[rev-vdW-DF2] 2H-I2Pb in P-3m1, +3% biaxial strain in the (0001) plane, other dimensions held (remark: without LO-TO splitting): highest Γ-point phonon frequency = 102 cm^-1; vs expt.: I2Pb (P-3m1): highest zone-centre phonon 93.97 cm⁻¹ (film, Raman spectroscopy)
[WC] tetragonal HfO6SnSr2 in I4/m (remark: without LO-TO splitting): highest Γ-point phonon frequency = 793 cm^-1